Computed values

CSi3 in R-3m by LDA (remark: doubtful) → density of states within about 0.4 eV of the Fermi level 0.177 states/eV per atom
SnPbSSe(11-20) slab in R3m, 6.3 Å thick by HSE06@PBE → electron affinity 3.84 eV
Al$_{3}$NPAs(11-20) slab in P3m1, 5.5 Å thick by PBEsol → electron affinity 4.66 eV
Ga$_{8}$Te$_{3}$SeS$_{4}$, two-dimensional crystal by LDA (remark: doubtful: the cell and its end members may not have kept one structure) → energy of mixing from Ga2SeS and Ga2TeS as such sheets 0.317 meV/atom
TiFe in Pm-3m by PBEsol → volume 12.4 Å³/atom [observed: volume = 13.18 Å³/atom (diffraction)]
NiPtSi$_{2}$ in Pm, Ge substituting for Si (GeSi) (next to 2 Ni, 4 Pt and 5 Si), 16.7% Ge substitution by AM05 → density of states within about 0.4 eV of the Fermi level 0.302 states/eV per atom
Li4TaBiNb2O12 in C2 by PBEsol (remark: doubtful: the cell and its end members may not have kept one structure) → energy of mixing from Li2TaNbO6 and Li2BiNbO6 in the C2/m structure 19.28 meV/atom
Rb2K2SeS4 in Cmm2 by HSE06@PBE → theoretical band gap 1.81 eV
TiHfSi$_{2}$(100) slab in Pmn2$_{1}$, 3.7 Å thick by optB88-vdW (remark: doubtful: it includes the strain energy of another functional's geometry) → surface energy 2.01 J/m2
BaTeO$_{4}$ in I4$_{1}$/a by SevenNet-0 (machine-learned potential) → bulk modulus 52 GPa
AgAlTe2 in I-42d by PET-OMAD-S (machine-learned potential) → shear modulus (Hill average) 16.31 GPa, Young's modulus (Hill average) 43.90 GPa, elastic constant C11 62.76 GPa, elastic constant C12 40.91 GPa, elastic constant C13 40.55 GPa, elastic constant C33 58.17 GPa
Zn2GaAl3O8 in R-3m, Li substituting for Zn, 1 in 4 by PBEsol → theoretical widest gap near the Fermi level 3.816 eV, theoretical gap between filled and empty levels 0.000 eV
MoW$_{2}$GeSi$_{5}$(010) slab in Cm, 4.5 Å thick by r2SCAN → density of states within about 0.2 eV of the Fermi level 0.477 states/eV per atom
MgBa$_{2}$(101) slab in I4/mcm, 14.0 Å thick by PBEsol → surface energy 0.37 J/m2
Pt2SSe2Te in P3m1, sheet, 1 layer by PBE+D3(BJ) → formation energy -0.26 eV/atom
w-BN in P6$_{3}$mc, Ge substituting for B (GeB), 1 in every 18 substituted by PBEsol → lattice constant a 2.576 Å, lattice constant c 4.278 Å, mean distance from the doped site to its 4 nearest neighbours 1.795 Å, change in volume per atom 4.457 %
Ga3AsSb2 in I-4m2, neutral As-on-Sb antisite, 30-atom cell, from the pure elements by PBE (remark: doubtful: it includes the strain energy of another functional's geometry) → formation energy -0.59 eV
MoWSi$_{4}$(100) slab in C2/m, 15.7 Å thick by revPBE (remark: doubtful: it includes the strain energy of another functional's geometry) → surface energy 2.32 J/m2
TlPF$_{6}$ in R-3m, with -1% equibiaxial strain parallel to (0001) in the ordered crystal's frame by LDA → theoretical widest gap near the Fermi level 5.731 eV, theoretical gap between filled and empty levels 5.731 eV
PbBiK in Imma by LDA (remark: doubtful: it includes the strain energy of another functional's geometry) → formation energy -0.30 eV/atom
In$_{3}$PAsSb(010) slab in Imm2, 8.9 Å thick by PBE+D3(BJ) → ionization potential 4.68 eV
Sn$_{2}$PbBaF$_{8}$, two-dimensional crystal by HSE03 → theoretical widest gap near the Fermi level 5.140 eV, theoretical gap between filled and empty levels 5.140 eV
InScY$_{2}$N$_{4}$(100) slab in I4/mmm, 4.8 Å thick by PBE0 → theoretical smallest direct gap 2.034 eV
alpha-Th(110) slab, 8.8 Å thick by r2SCAN+SOC → work function 2.91 eV [observed: Th (Fm-3m): work function = 3.35 eV (polycrystal, thermionic)]